Within DFT-PBEsol, substitutional In on the Mg site (2-fold site) in orthorhombic BaMg5Au2 (Immm, orthorhombic) (substituted fraction x = 1/20) is found to have a density of states within about 0.4 eV of the Fermi energy of 0.539 states/eV per atom.
Within PET-OMat-S (machine-learned potential), a (100)-oriented surface of orthorhombic CrAsTe (Pca2_1, orthorhombic) (d_slab = 9.4 Å) is found to have a surface energy σ of 0.58 J m-2.
monoclinic Ba6Ni2S7O (C2, monoclinic) was studied in DFT (r2SCAN), where its net magnetization equals 0.12 μB/atom.
Within DFT (r2SCAN), a (11-20)-oriented surface of 3R-calcium digermanide (R-3m, rhombohedral) (d_slab = 9.9 Å) is found to have a surface energy σ of 1.02 J m-2.
Within PET-MAD-S 1.6 (machine-learned potential), a (100)-oriented surface of tetragonal Cs2CdGeTe4 (I-42m, tetragonal) (d_slab = 4.5 Å) is found to have a surface energy σ of 0.21 J m-2.
Within SevenNet-l3i5 (machine-learned potential), a neutral Fe-on-Cu antisite in cubic FePt6Cu (Fm-3m, cubic) (32-atom simulation cell, with respect to the elemental phases) (remark: not the ground state) is found to have a defect formation energy of 0.06 eV.
Substitutional Se on the C site in monoclinic Ag2CO3 (silver carbonate) (P2_1/m, monoclinic) (12.5% Se-doped) was studied in DFT (LDA), where its computed widest DOS gap near the Fermi level E_F equals 0.594 eV and its computed gap between the highest occupied and lowest unoccupied levels equals 0.594 eV. Experiment gives Ag2CO3 (P21/m) an optical gap of 2.36 eV (from a Tauc plot for an indirect gap, at an unstated temperature, by diffuse reflectance, on a powder).
rhombohedral Zr3ON (R3c, rhombohedral) was studied in hybrid DFT (HSE06) (remark: doubtful: it includes the strain energy of another functional's geometry), where its mixing energy relative to Zr3O2 and Zr3N2 in the R-3c structure equals -10.06 meV/atom.
Cu substituting for Ir in Ir3In7 (Im-3m) (1 in 12) was studied in MACE-MPA-0 (machine-learned potential), where its substitution energy E_sub equals 0.48 eV.
monoclinic ScInAlN3 (P2/m, monoclinic) was studied in hybrid DFT (HSE06), where its computed widest DOS gap near the Fermi level E_F equals 2.412 eV and its computed gap between the highest occupied and lowest unoccupied levels equals 2.412 eV.
Within PBEsol+SOC, Nd2Ni2Al (Immm) is found to have a density of states within about 0.2 eV of the Fermi energy of 2.701 states/eV per atom, a highest spin moment of any atom of 3.044 μ_B and a maximum on-site orbital magnetic moment (absolute value) of 2.204 μ_B.
tetragonal germanium disulfide (I-42d, tetragonal) was studied in BLYP, where its ΔH_f equals -0.29 eV/atom. Experimentally, GeS2 (P21/c) has a formation enthalpy of -125 kJ/mol, or -0.431 eV per atom (at 298 K, by fluorine bomb calorimetry).
Within DFT (r2SCAN), the (11-20) surface of KNaTeBr6 (P312) (7.3 Å film) is found to have a computed band gap of 2.42 eV.
tetragonal Ti3Cu2Ga (P4/mmm, tetragonal) was studied in DFT (LDA) (remark: doubtful: it includes the strain energy of another functional's geometry), where its ΔH_f equals -0.24 eV/atom.
Within Stillinger-Weber (force field), CdZn4Se4Te (I-4m2) is found to have a bulk modulus K of 67 GPa.
Within r2SCAN+SOC, tetragonal Ti2TaGe (P4/mmm, tetragonal) is found to have a cell volume per atom of 16.3 Å^3/atom.